Computed values

PET-OMat-S (machine-learned potential) run on SnSb (space group P6/mmm), at 3 GPa finished: volume = 27.6 Å³ per atom [measured: SnSb (Fm-3m) at ambient pressure: volume = 28.79 Å³/atom (diffraction)]
DFT (PBEsol) run on orthorhombic K2Hf2O5 (space group Pnna, #52) finished: longest distance from K to its first shell of neighbours = 2.693 Å
EAM (force field) run on rhombohedral CuCo2Ni (space group R-3m, #166) finished: elastic constant C44 = 57.59 GPa, Poisson's ratio (Hill average) = 0.315, longitudinal speed of sound in a polycrystal = 5.319 km/s, transverse speed of sound in a polycrystal = 2.765 km/s, elastic Debye temperature = 411.4 K
PET-OMat-S (machine-learned potential) run on tetragonal SnBi (space group I-4m2, #119), (100) in-plane biaxial strain of +3.6% finished: volume = 32.5 Å³ per atom
DFT (PBEsol) run on tetragonal IrPtNiAl3 (space group P4mm, #99) finished: volume = 13.2 Å³ per atom
r2SCAN+rVV10 run on WO2Cl2 (space group Pmc21), -1% uniaxial strain along [100] (remark: doubtful) finished: hole mass (harmonic mean over directions) = 1.685 m_e
DFT (PBEsol) run on trigonal LaScO3 (space group P-3m1, #164) finished: volume = 13.4 Å³ per atom [measured: LaScO3 (Pnma): volume = 13.31 Å³/atom (diffraction)]
DFT (PBE) run on cubic NbP (space group Fm-3m, #225) finished: density = 6.320 g/cm³, mean distance to the nearest neighbour = 2.534 Å, lattice constant a = 5.068 Å, shortest distance from Nb to another atom = 2.534 Å [measured: NbP (tetragonal, I41md): density = 6.5 g/cm³ (298 K)]
r2SCAN meta-GGA run on rhombohedral AgTaO3 (space group R-3c, #167) finished: volume = 12.1 Å³ per atom [measured: AgTaO3 (R3c): volume = 12.10 Å³/atom (diffraction)]
DFT (PBEsol) run on tetragonal Nb3Mo3C4 (space group P4mm, #99), external pressure of 5 GPa finished: volume = 11.8 Å³ per atom
MACE-MPA-0 (machine-learned potential) run on GaAlSe3 (space group Cm) finished: shear modulus (Hill average) = 16.26 GPa, Young's modulus (Hill average) = 42.73 GPa, Poisson's ratio (Hill average) = 0.314, longitudinal speed of sound in a polycrystal = 3.548 km/s, transverse speed of sound in a polycrystal = 1.847 km/s, elastic Debye temperature = 215.6 K
DFT (PBE) run on monoclinic SnSi5C6 (space group Cm, #8) finished: mean electron mass = 0.30 electron masses